1. Ti3V3MoCo (space group R-3): MACE-MPA-0 (machine-learned potential) volume per atom 14.2 Å3/atom
2. Mg2AsN3 (space group Cmce): DFT (PBEsol) volume per atom 11.4 Å3/atom
3. alpha-UO3 (space group P-3m1): SevenNet-0 (machine-learned potential) volume per atom 13.0 Å3/atom; vs experiment: UO3 (Pm-3m): volume = 17.82 Å³/atom (diffraction)
4. Mg5Ni6Al (space group Immm): MACE-MPA-0 (machine-learned potential) volume per atom 13.8 Å3/atom
5. Ba2Zn2Pb (space group C2/c): HSE06 hybrid DFT volume per atom 32.4 Å3/atom
6. SrAuSn2 (space group Cmcm), uniaxial [100] strain of +1%: r2SCAN meta-GGA volume per atom 27.8 Å3/atom
7. Co6Mg3Al2Si (space group Immm): HSE06 hybrid DFT volume per atom 11.6 Å3/atom
8. TiNiCu4Al2 (space group Pmmm), +2% biaxial strain parallel to (010): SevenNet-0 (machine-learned potential) (remark: doubtful: it relaxed to a cell whose proportions differ from the given one's by over 8%) volume per atom 13.1 Å3/atom
9. C12H8AuN5O3 (space group C2), +0.75% biaxial strain parallel to (001): rVV10 volume per atom 11.4 Å3/atom
10. C8H9NOTe (space group P-1), P = 1.5 GPa: HSE06+D3(BJ) volume per atom 9.8 Å3/atom
11. Hf2CrZn (space group P4/mmm): HSE06 hybrid DFT volume per atom 17.6 Å3/atom
12. AgLi2IrH6 (space group P-3m1), +0.5% biaxial strain parallel to (0001): DFT (PBEsol) volume per atom 10.4 Å3/atom
13. Ti4Mo (space group I4/m): PET-OMat-S (machine-learned potential) volume per atom 16.9 Å3/atom
14. CaLi4P2 (space group R-3m): SevenNet-0 (machine-learned potential) volume per atom 16.7 Å3/atom
15. TaMo2Te6 (space group P-6m2): rev-vdW-DF2 volume per atom 26.8 Å3/atom
16. Li3CrH6 (space group C2/m): HSEsol volume per atom 8.1 Å3/atom
17. Sn3Si2C3 (space group Fmm2): MACE-MPA-0 (machine-learned potential) volume per atom 17.1 Å3/atom
18. Ni9AuSi2 (space group P4/mmm): DFT (PBEsol) volume per atom 10.9 Å3/atom
19. PbMoF6 (space group I4/m): DFT-LDA volume per atom 18.4 Å3/atom
20. TaSi3C4 (space group Amm2), at 6 GPa: r2SCAN meta-GGA volume per atom 11.1 Å3/atom
21. Au4CuZnGa2 (space group P4/mmm): rMS-RPBEl volume per atom 15.6 Å3/atom
22. wolframite-type NiMoO4, uniaxial [010] strain of +0.8%: r2SCAN meta-GGA volume per atom 10.5 Å3/atom
23. Heusler TiNi2Al: r2SCAN meta-GGA volume per atom 12.5 Å3/atom
24. CaZrP2O8 (space group C2/m): SevenNet-0 (machine-learned potential) volume per atom 13.7 Å3/atom